DFT results

BaSe₂S (P4̄2₁m, #113), -1% uniaxial deformation along [100] by r²SCAN (remark: without LO-TO splitting) → maximum zone-center phonon frequency (no LO-TO splitting) 366 1/cm
AgAsO₃ (C2/m, #12) by GGA-PBEsol (remark: without LO-TO splitting) → maximum zone-center phonon frequency (no LO-TO splitting) 709 1/cm
TiNbCoSi2 (I-4m2), at 5 GPa by r²SCAN (remark: without LO-TO splitting) → maximum zone-center phonon frequency (no LO-TO splitting) 575 1/cm
ordered Sn₀.₁₂₅Ge₀.₁₂₅Si₀.₇₅ (Pm, #6), applied [100]–[001] shear of +2.25% by vdW-DF2 (remark: without LO-TO splitting) → maximum zone-center phonon frequency (no LO-TO splitting) 456 1/cm
In4BiSb2Se (I-42m) by DFT-LDA (remark: without LO-TO splitting) → maximum zone-center phonon frequency (no LO-TO splitting) 174 1/cm
ordered Sn₀.₅Si₀.₅HfO₄ (Immm, #71) by GGA-PBEsol (remark: without LO-TO splitting) → maximum zone-center phonon frequency (no LO-TO splitting) 805 1/cm
Ba2PdPtGe6 (Amm2) by GGA-PBEsol (remark: without LO-TO splitting) → maximum zone-center phonon frequency (no LO-TO splitting) 226 1/cm
Ca₄TeSI₂ (P2/m, #10) by HSE (remark: without LO-TO splitting) → maximum zone-center phonon frequency (no LO-TO splitting) 262 1/cm
Ba₂SiO₄ (Fddd, #70) by r²SCAN (remark: without LO-TO splitting) → maximum zone-center phonon frequency (no LO-TO splitting) 875 1/cm; vs experiment: Ba2SiO4 (Pnma): highest zone-centre phonon = 910 cm⁻¹ (powder, Raman)
Rh₃Sn (Pm3̄m, #221) by GGA-PBEsol (remark: without LO-TO splitting) → maximum zone-center phonon frequency (no LO-TO splitting) 221 1/cm
ordered Rb₀.₅Na₀.₅Mg₀.₂₅Zn₀.₇₅As (Fmm2, #42), P = 4.5 GPa by HSE (remark: without LO-TO splitting) → maximum zone-center phonon frequency (no LO-TO splitting) 321 1/cm
Pb₃Sn₃Se₂Te₄ (C2/m, #12) by GGA-PBEsol (remark: doubtful: differences from other cells or methods may come from unequal k-meshes, smearings or other settings; without LO-TO splitting) → maximum zone-center phonon frequency (no LO-TO splitting) 121 1/cm
In₂AsPSe₈ (P1, #1) by PET-MAD-S 1.6+D3(BJ) (machine-learned potential) (remark: without LO-TO splitting) → maximum zone-center phonon frequency (no LO-TO splitting) 421 1/cm
AlAgZn (P-6m2), on the lattice of MgAgZn by GGA-PBEsol (remark: without LO-TO splitting) → maximum zone-center phonon frequency (no LO-TO splitting) 181 1/cm
Cs₂InBiIBr₅ (P1, #1) by r²SCAN (remark: doubtful; without LO-TO splitting) → maximum zone-center phonon frequency (no LO-TO splitting) 146 1/cm
VWSe₃Te (P3m1, #156) by rVV10 (remark: without LO-TO splitting) → maximum zone-center phonon frequency (no LO-TO splitting) 319 1/cm